Formula & Space group & System & Functional & Remark & Result & observed \\
\hline
CuHfN2 & I41/amd & - & RPA@r²SCAN & - & formation energy per atom -0.74 eV/atom & - \\
Cs$_2$PbTe$_2$ & Ibam & - & N12-SX & - & theoretical E$_g$ (direct) 2.112 eV & - \\
Tl2O & - & sheet & DFT-HSE06 & - & CBM depth below vacuum 3.71 eV & - \\
C$_{16}$H$_{16}$N$_2$S$_4$ & P$\bar{1}$ & at 4 GPa & HSE06+D3 & - & volume 8.9 A^3/atom & - \\
Th$_2$NAsO & P1 & - & MACE-MPA-0+D3(BJ) (machine-learned potential) & - & transverse elastic wave velocity in the polycrystal 2.617 km s⁻¹; Debye temperature Θ$_D$ from the average sound velocity 322.5 K & - \\
carbon disulfide & Pna2$_1$ & at 1.5 GPa & PBEsol+D3(BJ) & doubtful: it includes the strain energy of another functional's geometry & enthalpy difference with respect to the Pnma structure 5.95 meV/atom & - \\
V$_3$NbAl$_2$N$_2$ & P3m1 & - & DFT-r2SCAN & - & formation energy per atom -0.87 eV/atom & - \\
MoPt4 & I4/m & - & PET-MAD-S 1.6 (machine-learned potential) & - & minimum optical phonon frequency ω$_{min}$ at the Γ point (imaginary modes negative) 106.0 cm⁻¹ & - \\
NaLaTa$_2$O$_6$ & Fm$\bar{3}$m & - & MACE-MPA-0 (machine-learned potential) & - & formation energy per atom -2.88 eV/atom & - \\
CsGdSeS & P2/m & - & DFT-HSE06 & - & bulk modulus B 38 GPa & - \\
BaPdC$_2$O$_6$ & R$\bar{3}$m & - & LDA+U & - & density of states N(E) averaged over approximately E$_F$ ± 0.2 eV 0.237 states/eV per atom & - \\
InGaS$_3$ & Cmc2$_1$ & -1.2% biaxial strain in the (010) plane & r²SCAN+D3(BJ) & - & length of lattice vector a 3.717 Å; lattice parameter b 19.39 Å; lattice parameter c 6.079 Å; density ρ 4.254 g cm⁻³; mean nearest-neighbour (NN) spacing 2.318 Å; minimum first-shell distance around S 2.219 Å & InGaS3 (Cmc21): a = 3.811, b = 19.06, c = 6.194 Å (on the paper's own axes) \\
magnesium tin nitride & Cm & - & SevenNet-l3i5+D3(BJ) (machine-learned potential) & - & bulk modulus B 118 GPa & - \\
Ca$_2$LuPd$_7$P$_3$ & I$\bar{4}$m2 & - & DFT-HSE06 & - & formation energy per atom -1.08 eV/atom & - \\
O₆Rb₂RuSc & Fm3̄m & - & DFT-r2SCAN & - & Poisson's ratio (Hill) 0.248; polycrystalline longitudinal sound velocity 6.958 km s⁻¹; transverse elastic wave velocity in the polycrystal 4.025 km s⁻¹; Debye temperature Θ$_D$ from the average sound velocity 563.5 K & - \\
CrIBr$_2$ & C2 & spins alternating (001) planes & DFT (LDA) & - & largest local magnetic moment (spin contribution) 3.283 Bohr magnetons & - \\
C$_4$H$_{12}$Br$_4$CuN$_2$ & C2/c & - & r²SCAN+D3(BJ) & - & minimum optical phonon frequency ω$_{min}$ at the Γ point (imaginary modes negative) 27.23 cm⁻¹ & - \\
gamma′-TiCo$_3$ & - & +3% biaxial strain in the (110) plane & DFT-PBEsol & - & theoretical electronic band gap 0.00 eV & - \\
NiCdF$_6$ & R$\bar{3}$ & +2% uniaxial strain along [0001], other dimensions held & DFT-PBEsol & - & strain energy 0.459 meV/atom; uniaxial stress σ (positive in tension) 1.483 GPa & - \\
AgSeO2F & P21/m & - & SevenNet-0 (machine-learned potential) & - & volume 17.5 A^3/atom & - \\
bixbyite manganese(III) oxide & Ia$\bar{3}$ & - & OFR2 & - & theoretical electronic band gap 0.00 eV & Mn2O3 (Ia-3): band gap 1.4 eV (film, optical absorptance) \\
YTaN$_2$O & Pmc2$_1$ & at 20 GPa & revPBE0 & - & theoretical electronic band gap 2.53 eV & YTaN2O (alloy, Pnma) at ambient pressure: band gap 2.1 eV (diffuse reflectance) \\
HfZr3Ti3Tl & P3m1 & - & SCAN & - & density of states N(E) averaged over approximately E$_F$ ± 0.4 eV 1.118 states/eV per atom & - \\
RuNiF$_6$ & R$\bar{3}$ & - & DFT-HSE06 & - & magnetic moment 0.50 Bohr magnetons per atom & - \\
cubic rubidium magnesium fluoride & - & - & DFT-r2SCAN & - & density ρ 4.167 g cm⁻³; mean nearest-neighbour (NN) spacing 2.193 Å; length of lattice vector a 4.051 Å; avg. NN distance at the Mg site (6 neighbors) 2.025 Å & - \\
Co$_7$Ga & I4/mmm & - & MACE-MPA-0 (machine-learned potential) & - & single-crystal elastic constant C44 118.5 GPa; Poisson's ratio (Hill) 0.304; polycrystalline longitudinal sound velocity 5.722 km s⁻¹; transverse elastic wave velocity in the polycrystal 3.038 km s⁻¹; Debye temperature Θ$_D$ from the average sound velocity 450.9 K & - \\
SnInBiTe$_4$ & - & free-standing 2D crystal, +1% uniaxial strain along a shortest lattice vector & HSEsol & - & theoretical electronic band gap 0.68 eV & - \\
InAl3As2P2 & P3m1 & - & DFT-r2SCAN & - & theoretical E$_g$ (direct) 2.115 eV & - \\
Ba$_5$Hf$_4$O$_{13}$ & I4/mmm & - & DFT-r2SCAN & - & density ρ 8.024 g cm⁻³; mean nearest-neighbour (NN) spacing 2.248 Å; length of lattice vector a 4.162 Å; lattice parameter c 38.43 Å; mean first-shell distance ⟨R⟩ for the O site 2.082 Å & - \\
SrAuAs & P$\bar{6}$m2 & - & DFT-r2SCAN & - & Debye temperature Θ$_D$ from the average sound velocity 230.2 K & - \\
gallium tantalate & Cmmm & - & DFT-HSE06 & - & bulk modulus B 215 GPa & - \\
PdSe2 & C2/c & - & HSE12 & doubtful: it includes the strain energy of another functional's geometry & E − E_1T -106.5 meV/atom & - \\